Formula & Symmetry & Case & measured & Theory & Remark & Result \\
\hline
RbFeSnO4 & P31c & - & - & DFT (r2SCAN) & - & largest spin moment on one atom 4.010 μB \\
Sn2GeSi & Pm & -1% uniaxial strain along [001] & - & DFT (PBE) & - & lattice constant a 7.514 Å; lattice constant b 4.331 Å; lattice constant c 14.04 Å; density 4.917 g/cm³; mean distance to the nearest neighbour 2.557 Å; shortest distance from Ge to its first shell of neighbours 2.477 Å \\
Cu1 Ge1 O2 & Cmc21, no. 36 & - & - & DFT (PBE) & - & density of states within about 0.2 eV of the Fermi level 0.319 states/eV per atom \\
O8 Ti3 Zr1 & P2/m, no. 10 & (100) biaxial strain, ε = -1.5% & - & PET-OMAD-S (machine-learned potential) & - & volume 10.8 Å³ per atom \\
Au2 Y1 & I4/mmm, no. 139 & - & - & DFT (PBEsol) & without LO-TO splitting & top optical phonon 173 cm⁻¹ \\
GeSe2 & - & sheet, on the lattice of HfSe2 & - & DFT (r2SCAN) & - & hole mass (harmonic mean over directions) 0.329 m_e \\
Fe4 Sr1 Zr1 & F-43m, no. 216 & spin-restricted & - & RPBE & doubtful: it includes the strain energy of another functional's geometry & energy relative to the ferromagnetic start 409.0 meV per Fe atom \\
α-zinc phosphide & - & - & band gap = 1.51 eV (300 K) & HSE06@PBE & - & computed smallest direct gap 1.018 eV \\
As1 Au1 Ga1 P1 & Pm, no. 6 & - & - & PET-MAD-S 1.6 (machine-learned potential) & without LO-TO splitting & top optical phonon 362 cm⁻¹ \\
Pb1 Se3 Sn1 & - & ultrathin sheet, εyy = +2.4%, other strain components zero, y in-plane and ⊥ shortest lattice vector & - & LDA (VWN) & - & computed band gap 0.00 eV \\
Pd1 Si4 Ti2 Zr1 & Pm, no. 6 & +3% uniaxial strain parallel to [010] & - & DFT (PBEsol) & doubtful: the average over energy may be far from the value at the Fermi level itself, and can even change the other way & density of states within about 0.2 eV of the Fermi level 0.621 states/eV per atom \\
Ba2RuSnO6 & P4/mmm & -0.5% biaxial strain in the (001) plane & - & DFT (PBEsol) & - & lattice constant a 3.992 Å; lattice constant c 8.261 Å; density 7.449 g/cm³; mean distance to the nearest neighbour 2.168 Å; shortest distance from Sn to its first shell of neighbours 1.996 Å; longest distance from Sn to its first shell of neighbours 2.103 Å \\
InSe & - & sheet & - & TPSS & - & hole mass (harmonic mean over directions) 4.267 m_e \\
Cr3 Li1 Na1 O7 & Pm, no. 6 & - & - & PBE+U & - & energy of formation -2.00 eV per atom \\
Mo1 N4 Ta1 W2 & Amm2, no. 38 & - & - & PET-OMat-S (machine-learned potential) & - & volume 10.5 Å³ per atom \\
Ca2MnGaF9 & P21 & - & - & PBE+U & - & volume 13.9 Å³ per atom \\
BeCd3S2Se2 & P3m1 & +0.5% biaxial strain in the (11-20) plane & - & PW91 & - & mean electron mass 0.13 electron masses \\
AlB2-type scandium diboride & - & under 6 GPa & ScB2 (P6/mmm) at ambient pressure: band gap = 0 eV (a metal, no gap) & AM05 & - & computed band gap 0.00 eV \\
S1 Se1 Zr1 & P3m1, no. 156 & - & - & PBE+D3(BJ) & - & lowest optical phonon at the zone centre (negative if imaginary) 114.9 cm⁻¹ \\
ScBiFe2O6 & R3 & spins alternating (0001) planes & - & DFT (PBEsol) & doubtful: it includes the strain energy of another functional's geometry & energy relative to the ferromagnetic start -423.8 meV per Fe atom \\
Ca1 Ga1 O6 Sr1 Ta1 & I-4, no. 82 & (001) biaxial strain, ε = +2.4% & - & DFT (r2SCAN) & - & strain normal to the (001) plane -1.776 % \\
Ruddlesden-Popper Sr2ZrO4 & I4/mmm & -2.4% uniaxial strain along [001], other dimensions held & - & DFT-LDA & - & computed smallest direct gap 3.042 eV \\
cubic PbZrO3 & Pm-3m & - & - & HSEsol & - & computed band gap 3.38 eV \\
B1 scandium arsenide & - & - & - & DFT (PBEsol) & - & density of states within about 0.2 eV of the Fermi level 0.133 states/eV per atom; shear modulus (Hill average) 58.63 GPa; Young's modulus (Hill average) 145.6 GPa; elastic constant C11 216.4 GPa; elastic constant C12 32.46 GPa; elastic constant C44 43.02 GPa \\
yttrium orthoaluminate & R-3c, no. 167 & - & - & DFT (r2SCAN) & - & lowest optical phonon at the zone centre (negative if imaginary) 40.47 cm⁻¹ \\
orthorhombic zinc silicon nitride & - & -0.75% uniaxial strain parallel to [100] & - & DFT (PBEsol) & - & energy relative to the unstrained cell 0.593 meV/atom; uniaxial stress, positive in tension -2.345 GPa \\
Al2 Fe1 O6 Sc1 & P-3m1, no. 164 & - & - & rSCAN & not the ground state; doubtful: it includes the strain energy of another functional's geometry & energy of formation -3.04 eV per atom \\
Hg3 Mg2 S8 Zn3 & P3m1, no. 156 & (0001) biaxial strain, ε = +2% & - & DFT (PBE) & - & strain normal to the (0001) plane -1.516 % \\
Cd1 Cu4 S5 & R3m, no. 160 & - & - & PW91 & - & density of states within about 0.2 eV of the Fermi level 0.777 states/eV per atom \\
manganese(II) oxide & R-3m, no. 166 & (0001) biaxial strain, ε = -3% & unstrained MnO (manganosite, Fm-3m): band gap = 3.6 eV & hybrid DFT (HSE06) & - & computed band gap 3.04 eV \\
PbHfO3 & P4mm & - & - & DFT (PBEsol) & - & energy relative to the Pm-3m structure -23.77 meV/atom \\
Al2 Ga1 In1 Sb4 & P-4m2, no. 115 & - & - & AM05 & - & hole mass (harmonic mean over directions) 0.086 m_e \\